Formula	Space group	System	Method	Remark	Result	experiment
Nb₂AlN₃	C2/m	oxygen at the nitrogen position (next to 3 Al and 3 Nb), 1 in 18	r2SCAN	doubtful: it includes the strain energy of another functional's geometry	energy of substitution -1.96 eV	-
HfZrN2	C2/m	-	PW91	doubtful: it includes the strain energy of another functional's geometry	E_f -1.99 eV/atom	-
alpha-germanium	-	(111) face, 13.1 Å film, hydrogen-capped	PBE	-	CBM depth below vacuum 3.80 eV	-
CoFe	Imma	(001) surface, 11.9 Å film	PBEsol	-	average nearest-neighbour interatomic distance 2.391 Å; slab thickness between the outermost nuclei 9.989 Å; shortest interatomic distance 2.340 Å	-
Ti2GaSeS2	C2	(100) surface, 10.6 Å film	PBEsol	-	density of states N(E) averaged over approximately E_F ± 0.2 eV 0.718 states/eV per atom	-
wurtzite ZnO	P63mc	(10-10) surface, 5.7 Å film	PBE0@PBE	-	theoretical lowest direct bandgap 3.701 eV	bulk ZnO (wurtzite, P63mc): band gap 3.37 eV (bulk)
hcp Ag	P63/mmc	-	PBEsol	-	density of states N(E) averaged over approximately E_F ± 0.2 eV 0.296 states/eV per atom	-
BaCuRuAs₂	I-4m2	neutral ruthenium vacancy, 25-atom cell, from the pure elements	r2SCAN	-	ΔE_f 0.35 eV	-
CoAl	P-6m2	-	PBEsol	-	net spin moment 0.29 μB/atom	-
chromium silicon tritelluride	-	sheet	LDA	-	highest spin magnetic moment among all atomic sites 3.538 μ_B	-
β-Si3N4	P63/m	(0001) surface, 7.3 Å film	PBE+D3(BJ)	-	IP 5.77 eV	-
Ni₂GeSi	P2₁/m	(010) face, 3.4 Å film	PBE	-	surface energy per unit area 1.37 J/m2	-
sphalerite-type cadmium(II) selenide	-	indium at the cadmium position, 1 in 16	PBE	doubtful	net magnetic moment of the simulation cell (spin only) 0.500 μ_B; highest spin magnetic moment among all atomic sites 0.089 μ_B	-
K₄ZnP₂	R-3m	-	HSE06@PBE	-	theoretical lowest direct bandgap 1.764 eV	-
CaZn₂As₂	P-3m1	(10-11) face, 6.4 Å film	HSE06@PBE	-	theoretical lowest direct bandgap 1.628 eV	-
WMo₂	Fmmm	(010) face, 11.1 Å film	LDA	-	density of states N(E) averaged over approximately E_F ± 0.2 eV 0.778 states/eV per atom	-
palladium	-	(10-10) film, about 9 Å thick, with Pt for the outermost Pd	PBEsol	-	average nearest-neighbour interatomic distance 2.659 Å; separation of the outermost nuclei along the surface normal 6.978 Å; nearest-neighbor distance between a substituted site and the rest of the film 2.712 Å	-
NaCl	-	(001) film, about 14 Å thick	HSE06@PBE	-	CBM depth below vacuum 1.35 eV	-
rhombohedral Bi2Te3	R-3m	-	PET-OMat-S+D3(BJ) (machine-learned potential)	-	volume 33.8 A^3/atom	volume 33.95 Å³/atom (diffraction)
rock-salt titanium(III) nitride	Fm-3m	(110) face, 13.4 Å film	MACE-MPA-0 (machine-learned potential)	-	surface energy per unit area 2.58 J/m2	-
W₄Cr	R-3m	-	PBE	-	theoretical E_gap 0.00 eV	-
Nb₄S₅Te₃	Cm	-	PBE+D3(BJ)	-	volume 21.2 A^3/atom	-
PdSeS	Pca2₁	-	PBEsol	-	E_f -0.29 eV/atom	-
spinel CdGa2O4	Fd-3m	neutral O vacancy, 28-atom cell	HSE06@PBE	-	theoretical largest eigenvalue gap in the neighborhood of the Fermi level 1.383 eV; theoretical occupied-unoccupied gap 1.383 eV	undoped CdGa2O4 (Fd-3m): band gap 3.5 eV (powder, diffuse reflectance)